Calculated properties

| compound | space group | case | theory | remark | result | expt. |
|---|---|---|---|---|---|---|
| CaAuCd3 | I4mm | - | DFT (LDA) | - | electronic density of states near the Fermi level (within about 0.2 eV) 0.472 states/eV per atom | - |
| Zn₂Ge₃O₈ | C2/m, no. 12 | - | DFT-PBEsol | - | static relative permittivity 11.6 | - |
| SnFeMg | P4/nmm, no. 129 | spins 90° spiral | DFT-PBEsol | - | mean distance to the closest neighbouring atom 2.724 Å | - |
| CuTa | Pm3̄m, no. 221 | - | AM05 | - | power reflection coefficient at 589 nm 57.20 %; index of refraction n for 589 nm light 2.957; optical constant k at λ = 589 nm 3.461; index of refraction n for 193 nm light 1.666; optical constant k at λ = 193 nm 2.196 | - |
| Ga₂Al₂S₅Se | C2, no. 5 | +1.5% biaxial strain in the (001) plane | hybrid DFT (HSE06) | - | atomic volume 18.5 Å3/atom | - |
| PdSi | C2/m, no. 12 | - | N12 | - | atomic volume 14.7 Å3/atom | PdSi (Pnma): volume = 14.51 Å³/atom (diffraction) |
| half-Heusler CoVSb | - | spins tetrahedral | DFT (r2SCAN) | - | total magnetic moment per atom 0.00 μB per atom | CoVSb (C1_b half-Heusler, F-43m): saturation moment per atom = 0.06 μB |
| CaCuFeGe2 | I-4m2 | -2.4% biaxial strain in the (001) plane | DFT-PBEsol | not the ground state | electronic density of states near the Fermi level (within about 0.2 eV) 0.718 states/eV per atom; spin polarization around the Fermi energy -27.26 %; maximum local spin moment 1.878 μB; E_strain 6.527 meV atom⁻¹; average of the two in-plane principal stresses (tension taken as positive) -2.680 GPa | - |
| GaCo₄Mg₃ | P4/mmm, no. 123 | - | MACE-MPA-0 (machine-learned potential) | without LO-TO splitting | top zone-centre optical mode 278 cm⁻¹ | - |
| Zr₂Sn₂Se₇Te | Pm, no. 6 | - | vdW-DF | - | electronic density of states near the Fermi level (within about 0.4 eV) 0.291 states/eV per atom | - |
| TaNi2Mo8 | C2/m | - | DFT-PBEsol | - | ΘD (elastic) 372.2 K | - |
| L21 AlCo₂Ti | - | +2% uniaxial strain along [001] | DFT (r2SCAN) | - | total magnetic moment per atom 0.25 μB per atom | unstrained AlCo2Ti (Fm-3m): saturation moment per atom = 0.1875 μB (5 K, SQUID magnetometry) |